DFT results

Within a learned potential, on slabs that it relaxed and DFT didn't, ErTl3TeO6 (R-3c) is found to have a mean surface energy of the equilibrium shape, from slabs that a learned potential relaxed and DFT didn't of 0.34 J/m², a share of the equilibrium shape on its main form of face, from slabs that a learned potential relaxed and DFT didn't of 81 %, a flatness of the equilibrium shape, from slabs that a learned potential relaxed and DFT didn't of 1, an elongation of the equilibrium shape, from slabs that a learned potential relaxed and DFT didn't of 2.51 and a sphericity of the equilibrium shape, from slabs that a learned potential relaxed and DFT didn't of 0.81.
Within r2SCAN, the Ba-Cu compound BaCu (Cmcm) is found to have a theoretical band gap of 0.00 eV.
Within our DFT code (PBEsol), Si: the Si(001) surface with 2 B and 4 H added, structure 43ed55 is found to have an energy from the start of 0.05 eV.
Within VASP (PBE+U), a film of Ga16In20N36 with mercury impurities (thickness = 400 nm, host doping = 4 × 10¹⁷/cm³) is found to have a log10 of the SRH lifetime of -9.16 s.
Within r2SCAN, the (001) surface of ZrGeSb (P4/nmm) is found to have a barrier to splitting gaseous H2 in r2SCAN of 1.02 eV, a transition-state energy for splitting H2 in r2SCAN of 1.02 eV and an energy of H2's fragments side by side in r2SCAN of -0.07 eV.
protactinium nickel iridium phosphide (Pa2Ni6Ir2P) (Amm2) was studied in r2SCAN, where its density equals 12.98 g/cm³, its energy above competing phases equals -3 meV/atom, its cohesive energy equals 5.93 eV/atom and its states at Fermi level equals 0.79 per eV per atom.
Cu2O, doped with 10^15.1 cm⁻³ Li, grown at 630 °C with anion share 1 was studied in our DFT code (r2SCAN), where its log10 of the compensating charge per cm³ equals 14.02.
LaIrAs (I41md) was studied in r2SCAN+rVV10, where its volume equals 21.9 Å³ per atom.
the Dy-Pd-In compound Dy5Pd2In (P2_12_12_1) was studied in r2SCAN, where its volume equals 25.8 Å³ per atom.
cesium cadmium bromide (Cs2CdBr6) (P2/m) was studied in r2SCAN+rVV10, where its formation energy equals -1.29 eV per atom.
A P atom occupying a S lattice site (PS) in potassium lithium sulfide (KLiS) (P4/nmm) was studied in r2SCAN, against HSE06's band edges, where its defect's donor level, below the conduction-band bottom equals 3.47 eV, its dopant's acceptor level above the valence-band top equals 1.93 eV and its defect's deepest level, from the nearer band edge equals 1.93 eV.
Within r2SCAN, titanium tantalum aluminum carbide (TiTa2Al2C4) (R-3m) is found to have a volume of 11.6 Å³ per atom.
Within PBE, strontium silicide (SrSi2) (P-3m1) is found to have a density of 3.37 g/cm³, a cohesive energy of 3.94 eV/atom and a states at Fermi level of 0.21 per eV per atom. When SrSi2 (cubic, P4332) is measured, the density is 3.35 g/cm³.
NbIBr (F-43m) was studied in r2SCAN, where its magnetic moment equals 0.00 μB per atom.
Within r2SCAN, a P atom occupying a S lattice site (PS) in rubidium actinium sulfide (RbAcS2) (R-3m) is found to have a room-temperature width of the emission band of 0.44 eV and a defect's Huang-Rhys factor of 29.1.
Within VASP (PBEsol), GaAs, doped with 10^19.35 cm⁻³ Zn, grown at 625 °C with anion share 1 and 10^−2 bar of hydrogen, annealed at 450 °C (remark: in holes, at the solubility limit) is found to have a log10 of the doping limit per cm³ of 20.46.
Within VASP (PBEsol), a crystal of GaSb grown at anion share 1 and a temperature of 700 °C, with zinc doping of 10^18.85 per cm³ (remark: in holes, at the solubility limit) is found to have a log10 of the doping limit per cm³ of 20.81.
The (001) face of strontium indium nitride (Sr2InN) (Pmma) was studied in r2SCAN+rVV10, where its surface energy equals 0.51 J/m².
RuAsSe (P2_1/c) was studied in r2SCAN+rVV10, where its density equals 8.07 g/cm³, its energy above competing phases equals 36 meV/atom and its cohesive energy equals 4.65 eV/atom. As measured, it has a density of 8.11 g/cm³ (arsenopyrite type, 298 K, X-ray density).
BaNi12Be6 (R-3m) was studied in r2SCAN, where its volume equals 11.2 Å³ per atom.
Within r2SCAN, the (001) face of HfNF (Pmmn) is found to have an ionization energy of 5.55 eV.
Within VASP (PBEsol with hybrid band edges), GaAs with an AlAs content of 36% and beryllium doping of 10^19.9 cm⁻³, for a growth temperature of 900 °C and an anion share of 0.7 is found to have a log10 of the holes per cm³ of 19.59 and a supersaturation of -0.0799 eV.
Within r2SCAN+rVV10, Sc5Li4Po6Te4 (P-3m1) is found to have a formation energy of -1.16 eV per atom.
The (103) face of cadmium aluminum selenide (CdAl2Se4) (I-42m) was studied in HSE06, with the vacuum from r2SCAN+rVV10, where its ionisation energy by HSE06 equals 6.81 eV and its electron affinity by HSE06 at the most stable face equals 3.94 eV.
Within Quantum ESPRESSO (PBE, charged gate), H|Si1Ge1Si1|H at +0.5% strain with 25×10¹² holes per cm² is found to have a Stark shift of the gap of -16 meV, a gate voltage of -1.87 V and a capacitance-equivalent thickness of 1.76 nm.
Within r2SCAN (on a learned potential's structures, which DFT didn't relax again where its forces were small, with any size correction from that potential's own relaxations), strontium cerium oxide (Sr2CeO4) (Pbam) is found to have a migration barrier for interstitial Cu of 0.93 eV.
Within r2SCAN, ordered Ba0.5Sr0.5O (P4/nmm) is found to have a density of 5.52 g/cm³, an energy above competing phases of 29 meV/atom and a cohesive energy of 5.22 eV/atom.
TiLi2TeO6 (Pnn2) was studied in HSE06, where its theoretical least direct gap equals 4.23 eV. In experiments on TiLi2TeO6 (Pnn2), the band gap is 3.67 eV.
Within VASP (PBEsol), a crystal of WS2 grown at anion share 0 and a temperature of 900 °C, with tantalum doping of 10^15.6 per cm³ is found to have a log10 of the holes per cm³ of 15.58 and a supersaturation of -1.90 eV.
Within optB86b-vdW, gamma-SnF2 (P4_12_12) is found to have a magnetic moment of 0.00 μB per atom.
InAsO4 (Cmcm) was studied in HSE06, where its theoretical band gap equals 3.55 eV.
GaAs with a GaP content of 40% and beryllium doping of 10^17.9 cm⁻³, for a growth temperature of 600 °C and an anion share of 0.4 was studied in our DFT code (r2SCAN), where its log10 of the holes per cm³ equals 17.83 and its supersaturation equals -0.720 eV.